Simulation summary

compound & symmetry & system & method & remark & result & expt. \\
\hline
Lu1 O6 Y3 & P3m1 & - & r²SCAN & - & lowest Γ-point phonon frequency excluding acoustic modes (imaginary reported as negative) 73.68 1/cm; mean κ$_{lat}$ (T = 300 K) 3.625 W/mK; 300 K lattice thermal conductivity (LTC) transverse to the c axis 4.003 W/mK; κ$_{L}$ along the c axis at room temperature 2.871 W/mK; mean phonon thermal conductivity κ$_{ph}$ at room temperature, excluding phonon-isotope scattering 3.627 W/mK & - \\
ordered Ba$_{0.5}$Sr$_{0.5}$PtAs & P$\bar{3}$m1 & - & MACE-MPA-0 (machine-learned potential) & without LO-TO splitting & highest optical phonon frequency at Γ 162 1/cm & - \\
Fe4 Mo1 & I4/m & - & MACE-MPA-0 (machine-learned potential) & - & elastic stiffness coefficient c$_{44}$ 109.0 GPa; ν (Hill average) 0.333; speed of sound (longitudinal, polycrystalline) 5.886 km/s; polycrystalline transverse sound velocity 2.945 km/s; Θ$_{D}$ (elastic) 424.0 K & - \\
ordered Ge$_{0.5}$Si$_{0.5}$C & R3m & under an applied pressure of 5 GPa & HSE & - & calculated energy band gap 1.07 eV & - \\
ScPbIO6 & P312 & - & WC & - & calculated minimum direct band gap 0.861 eV & - \\
AlNbO4 & P2/c & +2% biaxial strain in the (100) plane & GGA-PBEsol & - & lowest Γ-point phonon frequency excluding acoustic modes (imaginary reported as negative) 144.0 1/cm; average high-frequency dielectric constant 5.058; directionally averaged long-wavelength refractive index 2.249 & - \\
PdIn & Pm-3m & - & GGA-PBEsol & without LO-TO splitting & highest optical phonon frequency at Γ 145 1/cm & - \\
Na2 P2 Si1 & Ibam & - & vdW-DF-C09 & - & effective mass of electrons 0.61 m0 & - \\
ScIn2AlN4 & Cmmm & - & HSE & - & volume per atom 11.2 Å³ per atom & - \\
Au2 Cu2 In1 Sn1 & I4mm & - & MACE-MPA-0 (machine-learned potential) & - & B$_{0}$ 80 GPa & - \\
Ti5 Zn1 & P$\bar{6}$m2 & - & r²SCAN & - & basal-plane resistivity due to electron-phonon scattering at room temperature 47.04 uOhm cm; ρ$_{c}$ (phonon-limited, 300 K) 182.9 uOhm cm; electron-phonon mass enhancement parameter λ 0.532; electron MFP at room temperature 2.800 nm & - \\
Au1 Mo1 V2 & P4/mmm & cell parameters taken from Ti$_{2}$MoAu & HSEsol & - & lowest Γ-point phonon frequency excluding acoustic modes (imaginary reported as negative) 96.34 1/cm & - \\
CaIn2O4 & Cmcm & - & DSH & - & calculated energy band gap 4.23 eV & CaIn2O4 (Pnma): band gap 3.2 eV (powder, approximate, RuO2-loaded photocatalyst) \\
TaNbAu3 & Cmcm & - & r²SCAN & - & ΔH$_{f}$ -0.11 eV atom⁻¹ & - \\
Nb2VC3 & P-3m1 & - & mBEEF & - & ΔH$_{f}$ -0.51 eV atom⁻¹ & - \\
Cl1 F1 O6 Sc2 Te2 & Pm & - & HSE & - & calculated energy band gap 4.62 eV & - \\
O2 Ru2 S4 Sr1 & C2 & (001) plane strained biaxially by +1% & r²SCAN & - & unit cell dimension a 5.899 angstrom; unit cell dimension b 10.29 angstrom; c-axis length 5.672 angstrom; ρ 4.354 g/cc; average distance from each atom to its closest neighbor 2.165 angstrom; shortest Sr–neighbor distance in the first coordination shell 2.483 angstrom & - \\
Fe1 In2 & Fmmm & - & GGA-PBEsol & not the ground state & speed of sound (longitudinal, polycrystalline) 3.576 km/s; polycrystalline transverse sound velocity 1.827 km/s; Θ$_{D}$ (elastic) 230.2 K & - \\
Al1 Er1 Ir2 La1 & C2 & - & SevenNet-0 (machine-learned potential) & - & volume per atom 21.5 Å³ per atom & - \\
delafossite CuAlO2 & R-3m & -0.8% uniaxial strain along [11-20] & GGA-PBEsol & without LO-TO splitting & highest optical phonon frequency at Γ 754 1/cm & unstrained CuAlO2 (rhombohedral delafossite, R-3m): highest zone-centre phonon 767.2 cm⁻¹ (Raman spectroscopy) \\
Cd3HgF8 & Pm & - & r²SCAN & - & average high-frequency dielectric constant 3.057; directionally averaged long-wavelength refractive index 1.748 & - \\
C1 Nb2 Zn1 & P6$_{3}$/mmc & - & PET-OMat-S (machine-learned potential) & - & volume per atom 14.9 Å³ per atom & - \\
SnSe$_{2}$ (tin diselenide) & R$\bar{3}$m & under an applied pressure of 4.5 GPa & HSE & - & calculated energy band gap 0.42 eV & SnSe2 (P-3m1) at ambient pressure: band gap 1.2 eV (300 K, optical absorption) \\
Al2 Cs2 P2 S1 & C2/m & - & GGA-PBEsol & - & lowest Γ-point phonon frequency excluding acoustic modes (imaginary reported as negative) 51.92 1/cm; average high-frequency dielectric constant 5.938; mean κ$_{lat}$ (T = 300 K) 1.973 W/mK; mean phonon thermal conductivity κ$_{ph}$ at room temperature, excluding phonon-isotope scattering 1.976 W/mK; directionally averaged long-wavelength refractive index 2.437 & - \\